MoTi₄ [No. 69] by r2SCAN meta-GGA => mean atomic volume 17.0 Å³ per atom
CoGaSe3 [Cmc21] by r2SCAN+rVV10 => mean atomic volume 20.3 Å³ per atom
ThOTe [No. 129] by r2SCAN+rVV10 => mean atomic volume 21.7 Å³ per atom [expt.: volume 21.47 Å³/atom (diffraction)]
Ni2Ir2S5 [I-4] by r2SCAN+rVV10 => mean atomic volume 16.0 Å³ per atom
Al₂AgLiTe₄ [No. 82] by r2SCAN+rVV10 => mean atomic volume 29.9 Å³ per atom
P₂O₂Te [No. 1] by r2SCAN+rVV10 => mean atomic volume 19.4 Å³ per atom
CaCoGe [P4/nmm] by r2SCAN meta-GGA => mean atomic volume 19.1 Å³ per atom
Ti₅NdSb [No. 160] by r2SCAN meta-GGA => mean atomic volume 21.8 Å³ per atom
Zr₂Ba₅P₃ [No. 139] by r2SCAN meta-GGA => mean atomic volume 38.9 Å³ per atom
Ba2SmMgN3 [P-6m2] by r2SCAN meta-GGA => mean atomic volume 19.8 Å³ per atom
GaMn [No. 51] by r2SCAN meta-GGA => mean atomic volume 14.2 Å³ per atom
Y3Ni6N [Immm] by r2SCAN meta-GGA => mean atomic volume 15.1 Å³ per atom
BeFeB₂ [No. 38] by GGA-PBEsol => mean atomic volume 7.2 Å³ per atom
NbS3-I [P-1] by r2SCAN+rVV10 => mean atomic volume 19.2 Å³ per atom
VBaSe₄ [No. 1] by r2SCAN meta-GGA => mean atomic volume 26.1 Å³ per atom
Ga₂Ag₃P₃ [No. 81] by r2SCAN+rVV10 => mean atomic volume 19.1 Å³ per atom
Mg₃Sr₂S₅ [No. 58] by r2SCAN meta-GGA => mean atomic volume 24.3 Å³ per atom
Mn₃SbAs [No. 156] by HSE06+D3 => mean atomic volume 20.2 Å³ per atom
ZnLaO₂ [No. 14] by r2SCAN meta-GGA => mean atomic volume 16.7 Å³ per atom
NaFe2SbO6 [Pbcm] by r2SCAN+U => mean atomic volume 11.7 Å³ per atom
Al₃Zr₅C₂ [No. 63] by r2SCAN meta-GGA => mean atomic volume 17.3 Å³ per atom
CrCaSb [No. 62] by r2SCAN+rVV10 => mean atomic volume 24.2 Å³ per atom
WTaTe₅ [No. 11], ISPIN = 1 by r2SCAN+rVV10 => mean atomic volume 27.4 Å³ per atom
V2O5 [Cmcm] by r2SCAN+rVV10 => mean atomic volume 11.5 Å³ per atom [expt.: V2O5 (Pmmn): volume 12.80 Å³/atom (292 K, diffraction)]